Computed values

| crystal | symmetry | system | theory | remark | result | measured |
|---|---|---|---|---|---|---|
| CsMgBr3 | P63/mmc, no. 194 | on the lattice of CsCdBr3 | HSE06@PBE | - | calculated direct gap Eg,dir 5.269 eV | - |
| Sr3Mg3N4 | P2/m, no. 10 | - | PBE | doubtful | D(E) averaged from about 0.2 eV below to about 0.2 eV above EF 0.036 states/eV per atom | - |
| LaFeTi2O6 | I-42m | on the lattice of LaFeSc2O6 | r²SCAN | - | D(E) averaged from about 0.2 eV below to about 0.2 eV above EF 0.440 states/eV per atom; spin polarisation near the Fermi level -5.92 %; maximum atom-resolved spin moment 3.496 μ_B | - |
| InS | C2/m, no. 12 | -1% biaxial strain in the (001) plane | r²SCAN+rVV10 | without LO-TO splitting | maximum zone-center phonon frequency (no LO-TO splitting) 306 cm^-1 | unstrained InS (Pnnm): highest zone-centre phonon = 317.6 cm⁻¹ (single crystal, 300 K, Raman scattering) |
| CsRbZrF6 | P-3m1, no. 164 | +0.75% uniaxial strain along [1-100] | r²SCAN | - | mean atomic volume 18.5 Å³/atom | - |
| L10 PtZn | P4/mmm | +0.5% biaxial strain in the (001) plane | PBE | - | unit-cell parameter a 2.893 Å; c-axis length 3.487 Å; theoretical density 14.82 g/cc; average nearest-neighbor distance 2.688 Å; minimum first-shell distance around Pt 2.688 Å; longest Pt bond length in the first coordination shell 2.893 Å | unstrained PtZn (P4/mmm): a = 2.864, c = 3.51 Å (diffraction) |
| Pt2GaSb | Pmn21, no. 31 | - | PBEsol | - | D(E) averaged from about 0.2 eV below to about 0.2 eV above EF 0.259 states/eV per atom | - |
| ordered MgS0.5Se0.5 | P-4m2, no. 115 | - | PBEsol | - | isotropic shear modulus μ (Hill approximation) 16.48 GPa; isotropic Young's modulus in the Voigt–Reuss–Hill (VRH) scheme 44.79 GPa; C11 81.24 GPa; C12 31.18 GPa; C13 46.96 GPa | - |
| LaCu3Pt2 | P6/mmm, no. 191 | - | r²SCAN | - | mean atomic volume 16.9 Å³/atom | - |
| Cd2MgTe3 | I-4m2, no. 119 | - | PET-OMat-S+D3(BJ) (machine-learned potential) | - | isotropic shear modulus μ (Hill approximation) 10.93 GPa; isotropic Young's modulus in the Voigt–Reuss–Hill (VRH) scheme 29.92 GPa; C11 56.95 GPa; C12 24.14 GPa; C13 33.86 GPa; C33 44.98 GPa | - |
| GaP | R-3m, no. 166 | -0.75% biaxial strain in the (0001) plane | PBEsol | doubtful | εs 13.7 | unstrained GaP (zincblende, F-43m): static permittivity = 11.1 (300 K) |
| TaMoSe4 | P-6m2, no. 187 | +3% uniaxial strain along [11-20], other dimensions held | PBE+D3(BJ) | - | D(E) averaged from about 0.2 eV below to about 0.2 eV above EF 0.436 states/eV per atom | - |